| compound | space group | system | lab value | theory | remark | result |
|---|---|---|---|---|---|---|
| Re1 S3 Se1 Sn1 | P3m1 | +1.2% axial strain in the [0001] direction | - | PBE+D3(BJ) | - | average DOS within approximately ±0.2 eV of the Fermi level 0.503 states/eV per atom; strain-induced change in total energy 0.227 meV/atom; uniaxial normal stress (compression negative) 0.516 GPa |
| S3 Se1 Zn4 | Pm | - | - | r²SCAN | - | volume per atom 20 Å^3/atom |
| C1 Na2 Ni2 S1 | P4mm | (001)-plane biaxial strain: -1% | - | PET-MAD-S 1.6 (machine-learned potential) | doubtful: it relaxed to a cell whose proportions differ from the given one's by over 8% | volume per atom 18 Å^3/atom |
| Janus MoSSe | P3m1 | at the lattice parameters of GeSSe | - | rev-vdW-DF2 | - | elastic constant C33 30.58 GPa; elastic constant C44 17.16 GPa |
| Ge1 S2 Sb2 Te2 | R3m | - | - | HSE06 | doubtful: the step to a band edge, which was taken from another method's bands, may not hold here | computed VBM–CBM gap 0.4 eV |
| In1 P1 S4 | I-4 | - | - | PBEsol | - | static dielectric constant ε_0 10 |
| Hf1 O8 Ti3 | P2/m | (001)-plane biaxial strain: -1.5% | - | WC | - | computed VBM–CBM gap 2.1 eV |
| Si3 Sn1 | R3m | (0001)-plane biaxial strain: +3% | - | PBEsol | - | unit-cell edge length a 4.156 Å; unit-cell edge length c 19.61 Å; theoretical density 3.448 g/cc; mean NN distance 2.438 Å; shortest Si–neighbor distance in the first coordination shell 2.346 Å; longest Si–neighbour distance in the first coordination sphere 2.603 Å |
| AgCrO2 | C2/m | +1.5% biaxial strain in the (010) plane | - | r²SCAN | - | max. atomic spin moment m_s 2.668 μB |
| Ni1 Pt1 Rh1 Ru1 | Pmmm | - | - | PBE | - | average DOS within approximately ±0.2 eV of the Fermi level 1.701 states/eV per atom; average Fermi velocity 2.831 10⁵ m/s; spin polarization ratio near the Fermi energy -9.55 %; max. atomic spin moment m_s 0.467 μB |
| C1 Cr2 Hf1 N2 | I4/mmm | - | - | PBE | not the ground state | volume per atom 10 Å^3/atom |
| rocksalt lithium bromide | - | - | LiBr (Fm-3m): highest zone-centre phonon 171 cm⁻¹ (film, 295 K, far-infrared transmission minimum) | PBEsol | without LO-TO splitting | highest optical phonon frequency at Γ 181 cm-1 |
| As1 B1 O3 Sr3 | P6_3/mmc | at the lattice parameters of Ba3BAsO3 | - | PBE | - | conduction-band effective mass 0.22 m0 |
| RbCuTiN2 | P-4m2 | +1.5% uniaxial strain along [100] | - | PBEsol | - | computed minimum direct energy gap 1.059 eV |
| In7 N8 Sc1 | C2/m | -2% axial strain in the [001] direction | - | PET-OMat-S (machine-learned potential) | - | volume per atom 13 Å^3/atom |
| Al1 Cu1 S1 Se1 | R3m | - | - | HSE06+D4 | - | computed VBM–CBM gap 1.2 eV |
| tetragonal K2SnCl6 | P4/mnc | +2.4% biaxial strain in the (001) plane | unstrained K2SnCl6 (P4/mnc): volume 27.61 Å³/atom (diffraction) | PBE | - | volume per atom 31 Å^3/atom |
| Ni2 S1 Se1 | R-3m | - | - | WC | - | average DOS within approximately ±0.2 eV of the Fermi level 0.640 states/eV per atom; average Fermi velocity 4.964 10⁵ m/s |
| TiV2NbO8 | Pm | +1.5% uniaxial strain along [001] | - | PBEsol | - | volume per atom 16 Å^3/atom |
| Al (aluminum) | Fm-3m | - | bulk modulus 75.5 GPa (293 K, 99.99% purity) | PBEsol | - | K_0 83 GPa |
| Hf1 Nb1 S6 Zr1 | P3m1 | (0001)-plane biaxial strain: -2.4% | - | PBE+D3(BJ) | - | average DOS within approximately ±0.2 eV of the Fermi level 0.277 states/eV per atom; strain-induced change in total energy 13.78 meV/atom; mean in-plane stress (negative in compression) -4.568 GPa |
| SrHf7 | Pmm2 | +1.5% biaxial strain in the (001) plane | - | BLYP | - | volume per atom 25 Å^3/atom |
| C1 N1 Ta1 Zr1 | P3m1 | -2.4% axial strain in the [1-100] direction | - | LDA+SOC | - | average DOS within approximately ±0.2 eV of the Fermi level 0.676 states/eV per atom; average Fermi velocity 3.076 10⁵ m/s |
| Ag1 Cd1 Hf2 | P4mm | (001)-plane biaxial strain: -1.5% | - | PET-OMAD-S (machine-learned potential) | - | lowest q = 0 optical phonon frequency ν_opt (minus sign if imaginary) 81.23 cm-1 |
| Ga2Al2As3Bi | Pm | +3% biaxial strain in the (001) plane, other dimensions held | - | GFN1-xTB (tight binding) | - | strain-induced change in total energy 15.45 meV/atom; mean in-plane stress (negative in compression) 2.929 GPa |
| rocksalt tin arsenide | - | - | - | PBEsol | - | ΔH_f -0.1 eV per atom |
| PbSiGe2 | P-4m2 | - | - | PBE | doubtful | average DOS within approximately ±0.2 eV of the Fermi level 0.104 states/eV per atom |
| Ag6 As1 P1 S6 | R3 | +2.4% axial strain in the [0001] direction | - | r²SCAN | - | conduction-band effective mass 0.48 m0 |
| ZrSe2 (zirconium diselenide) | P-3m1 | -1% axial strain in the [1-100] direction | - | GFN1-xTB (tight binding) | doubtful: it relaxed to a cell whose proportions differ from the given one's by over 8% | volume per atom 24 Å^3/atom |
| Cd2 Mg1 Te3 | P3m1 | -1.2% axial strain in the [11-20] direction | - | HSE06@PBE | - | computed VBM–CBM gap 1.8 eV |
| VSbCl | P3m1 | - | - | vdW-DF-cx | not the ground state | volume per atom 21 Å^3/atom |
| SnPtSe4 | - | sheet, +3% biaxial strain in its plane | - | PBEsol | - | electron affinity (EA) 4.8 eV |